DFT results

Task: estimate the MVS result for PTeU (space group I4/mmm, no. 139).
Answer: computed energy gap 0.00 eV

Q: What does LAK give for a two-dimensional (2D) nanosheet of Sb3ScSe4Te2?
A: The hole effective mass (harmonic mean over directions) is 0.637 m0.

Q: What does r2SCAN give for Pt2SnU (space group P6_3/mmc, no. 194) ((0001) biaxial strain, ε_∥ = +2.4%, ε_⊥ = 0) (remark: doubtful)?
A: The strain energy is 20.61 meV per atom and the average in-plane stress (tensile positive) is 5.929 GPa.

Q: What does revPBE0 give for C7H10O5 (space group P1, no. 1) (at 4 gigapascals)?
A: The computed energy gap is 7.23 eV.

Q: What does LAK give for Al2SnSe (space group I-42d)?
A: The mean atomic volume is 28.0 Å³/atom.

Q: What does v2-sregTM give for CuIn4MnSc2 (space group Amm2, no. 38)?
A: The net magnetic moment μ is 0.33 μB/atom.

Task: estimate the AM05 result for IrNb2O8Ru (space group Imm2, no. 44) (under biaxial strain of +1.5% in the (001) plane).
Answer: net magnetic moment μ 0.07 μB/atom

Q: What does PBEsol give for MnRuSi4 (space group P4/mmm)?
A: The mean atomic volume is 13.4 Å³/atom.

Q: What does PBEsol give for BeSe4Zn3 (space group P-43m, no. 215) (ε_[001] = -1.5%, uniaxial)?
A: The mean atomic volume is 20.8 Å³/atom.

Q: What does r2SCAN give for AsSbY2 (space group P3m1, no. 156)?
A: The heat of formation is -1.54 eV/atom.

Task: estimate the r2SCAN+D3(BJ) result for Pt5SSe8Te (space group P3m1, no. 156) (under biaxial strain of -1% in the (0001) plane) (remark: doubtful).
Answer: c 26.63 Å

Task: estimate the r2SCAN+D3(BJ) result for C2H8MgN2O4S2 (space group P21/c) (remark: doubtful).
Answer: hole effective mass (harmonic mean over directions) 3.220 m0

Q: What does PBEsol give for SrInVF6 (space group P312) (on the lattice of CaInVF6)?
A: The net magnetic moment μ is 0.22 μB/atom.

Q: What does optPBE-vdW give for C2H6O6 (space group P2_1/c, no. 14) (at 6 gigapascals)?
A: The electron band mass is 4.61 m0.

Q: What does r2SCAN give for Ti3Cu4 (space group I4/mmm)?
A: The DOS within ~0.2 eV of E_F is 0.381 states/eV per atom, the spin polarisation in the vicinity of the Fermi level is -8.59 % and the maximum spin magnetic moment on a single atom is 0.398 μ_B.
Experimentally, it has an ordered moment of 0.17 μB (single crystal, for Ti, 5 K, single-crystal neutron diffraction).

Task: estimate the PBEsol result for C6SiSn (space group Amm2, no. 38).
Answer: min. optical phonon freq. at Γ (imag. as negative) -42.74 1/cm

Task: estimate the r2SCAN result for CsH2O8P2Sc (space group P2_1/c, no. 14) (ε_[100] = +3%, uniaxial).
Answer: mean atomic volume 13.1 Å³/atom
When unstrained CsH2O8P2Sc (P21/c) is measured, the volume is 12.88 Å³/atom (295 K, diffraction).

Q: What does MACE-MPA-0 (machine-learned potential) give for MoNb2TaW4 (space group R-3m, no. 166) (remark: without LO-TO splitting)?
A: The maximum zone-center phonon frequency (no LO-TO splitting) is 228 1/cm.

Task: estimate the r2SCAN result for Al3As2In3P4 (space group P3m1, no. 156).
Answer: mean atomic volume 23.8 Å³/atom

Q: What does HSE06 give for CdHgZn2S4 (space group I-42m) (-1% uniaxial strain along [001])?
A: The lattice parameter a is 5.655 Å, the c is 11.34 Å, the density is 5.240 g/cm3, the average nearest-neighbor distance is 2.411 Å, the shortest bond length from S to its first coordination sphere is 2.368 Å and the first-shell S bond distance (max.) is 2.547 Å.

Q: What does LDA give for Pt2S8VZr (space group P3m1, no. 156) (at 1.5 gigapascals)?
A: The DOS within ~0.4 eV of E_F is 0.315 states/eV per atom, the spin polarisation in the vicinity of the Fermi level is 54.58 % and the maximum spin magnetic moment on a single atom is 1.253 μ_B.

Task: estimate the SevenNet-l3i5 (machine-learned potential) result for Al3BN2P2 (space group P3m1, no. 156) (remark: without LO-TO splitting).
Answer: maximum zone-center phonon frequency (no LO-TO splitting) 988 1/cm

Q: What does LDA give for PuGa3 (space group Pm-3m)?
A: The DOS within ~0.4 eV of E_F is 1.132 states/eV per atom and the maximum spin magnetic moment on a single atom is 5.024 μ_B.

Q: What does vdW-DF2 give for Nb2Rh2GaBi (space group I-42d)?
A: The hole effective mass (harmonic mean over directions) is 0.473 m0.